Compound  Symmetry  System  Theory  Remark  Result  observed
B2 TiNi  -  under 16 GPa pressure  vdW-DF-cx  -  reflectance (589 nm) 30.05 %; real refractive index (589 nm) 2.503; imaginary refractive index (589 nm) 1.429; real refractive index (193 nm) 0.717; imaginary refractive index (193 nm) 2.343  -
Pt3Zr  Pm-3m  at the lattice parameters of LaPt3  AM05  -  average DOS within approximately ±0.2 eV of the Fermi level 0.304 states/eV per atom; mean Fermi speed 2.548 10⁵ m/s  -
SnPu3  P4mm  (100) biaxial strain, ε = +1.5%  PBEsol  doubtful  strain energy per atom 3.099 meV per atom  -
CaTi2In4  I4/mmm  -  HISS  -  calculated band gap 0.00 eV  -
HfZr2STe5  Cm  -0.5% biaxial strain in the (001) plane  rev-vdW-DF2  -  average DOS within approximately ±0.2 eV of the Fermi level 0.260 states/eV per atom; strain energy per atom 0.284 meV per atom; average of the two in-plane principal stresses (tension taken as positive) -0.266 GPa  -
SrO6Br2  C2/c  -  PBEsol  doubtful: two programs disagree under PBEsol  conduction-band effective mass 1.15 m_0  -
plutonium(III) oxysulfide (Pu2O2S)  P-3m1  -  TASK  doubtful  calculated band gap 0.00 eV  -
Ba2Fe2OSe2Cl2  I4/mmm  -  CHGNet 0.3.0 (machine-learned potential)  -  elastic constant C44 16.74 GPa; Poisson's ratio (Voigt–Reuss–Hill average) 0.374  -
NiRhSi3Ge  P21/m  -  optPBE-vdW  doubtful: the average over energy may be far from the value at the Fermi level itself, and can even change the other way  average DOS within approximately ±0.4 eV of the Fermi level 0.272 states/eV per atom  -
Co2RhMgC  P4/mmm  (001) biaxial strain, ε = +0.75%  LDA  doubtful: the smearing may have much effect on the result  net magnetization 0.11 μB per atom  -
RhAg3Pd2  P4/mmm  -  PBEsol  -  volume 15.3 Å^3/atom  -
GaNa2H5  P4/mmm  -  SCAN  -  volume 12.2 Å^3/atom  -
Co2UGe2  I4/mmm  (001) biaxial strain, ε = +1.6%  HSE06  doubtful  strain energy per atom 3.757 meV per atom; average of the two in-plane principal stresses (tension taken as positive) 2.530 GPa  -
Hf3Ba4S10  I4/mmm  -  HSE06  -  calculated band gap 1.42 eV  -
AgGaTe2  I-42d  +1.5% biaxial strain in the (001) plane  HSE06  -  calculated band gap 1.15 eV  unstrained AgGaTe2 (chalcopyrite, I-42d): band gap 1.32 eV (direct)
Al6CuNiPt2  Amm2  -  mBEEF  doubtful: it includes the strain energy of another functional's geometry  heat of formation -0.71 eV atom⁻¹  -
MnNaPO5  P-1  -  r²SCAN  -  theoretical density 3.796 g/cm³; average distance from each atom to its closest neighbor 1.686 Å; cell length a 5.266 Å; lattice parameter b 5.266 Å; cell length c 6.803 Å; average distance from the Na site to its 6 nearest neighbors 2.364 Å  -
Mo6PtNi2  P-3m1  -  EAM (force field)  -  bulk modulus 108 GPa  -
ZnHg3Se4  Amm2  (100) biaxial strain, ε = +1.5%  r²SCAN  -  volume 28.2 Å^3/atom  -
Co6W7  R-3m  -  r²SCAN  -  cell length a 4.769 Å; cell length c 25.74 Å; theoretical density 16.12 g/cm³; average distance from each atom to its closest neighbor 2.473 Å; minimum first-shell distance around Co 2.337 Å; maximum distance from Co to its first-shell neighbors 2.912 Å  -
Cd5TiSc4  P4/mmm  (110) biaxial strain, ε = +1%  rMS-RPBEl  -  average DOS within approximately ±0.2 eV of the Fermi level 0.797 states/eV per atom; spin polarization around the Fermi energy 1.54 %; largest on-site spin moment 0.935 Bohr magnetons  -
Zn2Si2As3Sb  C2  -  mTASK  -  calculated minimum direct band gap 1.710 eV  -
molybdenum diselenide (MoSe2)  P-6m2  under 0.5 GPa pressure  GFN1-xTB (tight binding)  doubtful: it relaxed to a cell whose proportions differ from the given one's by over 8%  conduction-band effective mass 1.11 m_0  MoSe2 (1H monolayer, P63/mmc): electron mass 0.8 m_e (monolayer, temperature dependence of Shubnikov-de Haas oscillation amplitude)
Zn4Li6Sr  P-6m2  -  MACE-MPA-0 (machine-learned potential)  -  elastic constant C44 14.37 GPa; Poisson's ratio (Voigt–Reuss–Hill average) 0.281; longitudinal sound speed in the polycrystalline material 3.602 km s⁻¹; transverse wave speed c_T in a polycrystalline solid 1.987 km s⁻¹; Debye temperature from elastic wave velocities 244.9 K  -